DFT results

compound & symmetry & system & functional & remark & top zone-centre optical mode [cm⁻¹] & experimental value \\
\hline
cubic LaTiO3 & Pm-3m & at 4 GPa & MACE-MPA-0 (machine-learned potential) & without LO-TO splitting & 605 & LaTiO3 (Pnma) at ambient pressure: highest zone-centre phonon = 655 cm⁻¹ (300 K, polarized micro-Raman) \\
MgCdHgSe$_3$ & P3m1, no. 156 & - & LDA & without LO-TO splitting & 290 & - \\
Au2BrF & I41md & - & r2SCAN+D3(BJ)-ATM & without LO-TO splitting & 399 & - \\
α-AlH$_3$ & - & - & MACE-MPA-0 (machine-learned potential) & without LO-TO splitting & 1942 & - \\
InGa$_3$B$_2$Sb$_6$ & P3m1, no. 156 & - & PET-OMAD-S (machine-learned potential) & without LO-TO splitting & 516 & - \\
WAsBr & - & nanosheet, ε$_{biax}$ = +2% in plane & rev-vdW-DF2 & without LO-TO splitting & 264 & - \\
Y$_2$Hf$_3$C$_4$P & R3m, no. 160 & - & PET-MAD-S 1.6 (machine-learned potential) & without LO-TO splitting & 604 & - \\
ordered Ta$_{0.5}$Nb$_{0.5}$C & P4/mmm, no. 123 & - & PET-OMat-S (machine-learned potential) & without LO-TO splitting & 570 & - \\